{"formula": "hexagonal TiS (titanium monosulfide)", "sg": "P6̄m2", "case": "(112̄0)-oriented surface, 6.5 Å slab", "xc": "GGA-PBE", "valence band maximum below the vacuum level [eV]": 3.81}
{"formula": "trigonal NiSi₂ (nickel disilicide)", "sg": "P3̄m1", "case": "(0001)-oriented surface, 5.3 Å slab", "xc": "GGA-PBEsol", "γ_surf [J/m²]": 1.87}
{"formula": "CrTaO4", "sg": "I41md", "case": "(110) surface, 7.0 Å film", "xc": "GGA-PBE", "calculated E_gap [eV]": 1.04, "observed": "bulk CrTaO4 (alloy, P42/mnm): band gap = 2.82 eV (UV-vis diffuse reflectance)"}
{"formula": "rhombohedral Al₂FeB₆", "sg": "R3̄m", "xc": "GGA-PBE", "bulk modulus K [GPa]": 206}
{"formula": "VNbC2", "sg": "R-3m", "case": "(10-10) surface, 5.3 Å film", "xc": "BLYP", "remark": "doubtful: it includes the strain energy of another functional's geometry", "γ_surf [J/m²]": 2.58}
{"formula": "tetragonal Mo₄Ta", "sg": "I4/m", "case": "(1 1 0)-oriented surface, 14.9 Å slab", "xc": "AM05", "calculated E_gap [eV]": 0.00}
{"formula": "monoclinic NiCoSi₂", "sg": "P2₁", "case": "(0 0 1)-oriented surface, 13.3 Å slab", "xc": "GGA-PBEsol", "γ_surf [J/m²]": 1.53}
{"formula": "monoclinic ordered Hf₀.₁₂₅Ti₀.₈₇₅Si", "sg": "Pm", "case": "neutral hydrogen in an interstitial position (Hᵢ), calculated in a cell of 32 atoms", "xc": "r2SCAN meta-GGA", "DOS near E_F (about ±0.4 eV) [states/eV per atom]": 0.354}
{"formula": "ZnSiPAs", "sg": "R3m", "case": "neutral As-on-Zn antisite, 28-atom cell", "xc": "DFT-LDA", "average outward breathing displacement of the defect's nearest neighbours [Å]": 0.111, "largest atomic shift in the host crystal [Å]": 0.248}
{"formula": "orthorhombic ordered Mg₀.₅Zn₀.₅O", "sg": "Pmn2₁", "case": "(1 0 0)-oriented surface, 9.8 Å slab", "xc": "HSE06@PBE", "electron affinity [eV]": 3.34}
{"formula": "InGaO3", "sg": "R-3", "case": "(0001) surface, 14.3 Å film", "xc": "GGA-PBE", "avg. NN distance r_NN [Å]": 2.008, "distance between the top and bottom atomic planes of the slab [Å]": 12.22, "shortest interatomic distance [Å]": 1.941}
{"formula": "1T-platinum diselenide", "sg": "P3̄m1", "case": "nanosheet, 4-layer", "xc": "PBE+D3(BJ)", "remark": "doubtful", "DOS near E_F (about ±0.2 eV) [states/eV per atom]": 0.184}
{"formula": "alpha-germanium", "case": "(1 1 1)-oriented surface, 6.7-Å-thick slab passivated with hydrogen", "xc": "GGA-PBE", "valence band maximum below the vacuum level [eV]": 4.68}
{"formula": "tetragonal Al₃Ru₂", "sg": "I4/mmm", "xc": "GGA-PBE", "DOS near E_F (about ±0.4 eV) [states/eV per atom]": 0.314}
{"formula": "Hg3Zn2CdS3Se3", "sg": "P31m", "case": "neutral S-on-Se antisite, 36-atom cell, from the pure elements", "xc": "r2SCAN+SOC", "remark": "doubtful: it includes the strain energy of another functional's geometry", "E_f [eV]": -0.09}
{"formula": "GeSiO4", "sg": "P-421m", "case": "(100) surface, 6.5 Å film", "xc": "HSE06@PBE", "valence band maximum below the vacuum level [eV]": 9.86}
{"formula": "rhombohedral GeGaSbTe₄", "sg": "R3m", "case": "nanosheet, number of layers: 1", "xc": "rev-vdW-DF2", "formation enthalpy [eV/atom]": -0.07}
{"formula": "cubic gallium nitride", "case": "carbon atom occupying a nitrogen lattice site (C_N), substitution level 1/16", "xc": "GGA-PBE", "remark": "doubtful", "substitutional energy [eV]": 3.25}
{"formula": "trigonal Hf₃CN₂", "sg": "P3̄m1", "case": "phosphorus atom occupying a carbon lattice site (P_C), substitution level 1/4", "xc": "BLYP", "remark": "doubtful: it includes the strain energy of another functional's geometry", "substitutional energy [eV]": 2.16}
{"formula": "GaInSb2", "sg": "P3m1", "case": "(11-20) surface, 4.5 Å film", "xc": "LAK", "calculated lowest direct bandgap [eV]": 1.498, "observed": "bulk Ga0.5In0.5Sb (alloy, F-43m): band gap = 0.43 eV"}
{"formula": "monoclinic WHfN₂O₂", "sg": "C2/m", "xc": "MACE-MPA-0+D3(BJ) (machine-learned potential)", "max. Γ phonon freq. (computed cell) [cm-1]": 864.1}
{"formula": "monoclinic SnZnHf₄", "sg": "C2/m", "case": "(0 1 0)-oriented surface, 7.3 Å slab", "xc": "GGA-PBEsol", "work function φ [eV]": 3.76}
{"formula": "orthorhombic ordered NbAs₀.₅P₀.₅", "sg": "Imm2", "case": "(0 1 0)-oriented surface, 6.9 Å slab", "xc": "GGA-PBE", "work function φ [eV]": 4.60}
{"formula": "trigonal MnSiSb₂", "sg": "P3m1", "case": "(112̄0)-oriented surface, 4.0 Å slab", "xc": "DFT-LDA", "remark": "doubtful: it includes the strain energy of another functional's geometry", "γ_surf [J/m²]": 0.65}